1. rock-salt yttrium antimonide: DFT (PBE) (remark: without LO-TO splitting) ω_max(Γ) 159 cm⁻¹
2. ordered TiS₀.₂₅Se₁.₇₅ in P3m1: GFN1-xTB (tight binding) (remark: doubtful: it relaxed to a cell whose proportions differ from the given one's by over 8%; without LO-TO splitting) ω_max(Γ) 296 cm⁻¹
3. LiLaMo₂O₈ in I4̄: SevenNet-0 (machine-learned potential) (remark: without LO-TO splitting) ω_max(Γ) 841 cm⁻¹
4. strontium nitride chloride (Sr₂NCl) in R3̄m, -1% biaxial strain in the (0001) plane: CHGNet 0.3.0+D3(BJ) (machine-learned potential) (remark: without LO-TO splitting) ω_max(Γ) 311 cm⁻¹
5. In₃PAs₂ in I4̄m2: GFN1-xTB (tight binding) (remark: without LO-TO splitting) ω_max(Γ) 331 cm⁻¹
6. Na₆PbWO₈ in P2: PET-OMat-S (machine-learned potential) (remark: without LO-TO splitting) ω_max(Γ) 731 cm⁻¹
7. CuAu-type copper indium diselenide: DFT (PBE) (remark: without LO-TO splitting) ω_max(Γ) 197 cm⁻¹ [experiment: CuInSe2 (I-42d): highest zone-centre phonon 212 cm⁻¹ (unpolarised far-infrared reflectivity)]
8. CdCl2-type nickel iodide: vdW-DF-C09 (remark: not the ground state; without LO-TO splitting) ω_max(Γ) 178 cm⁻¹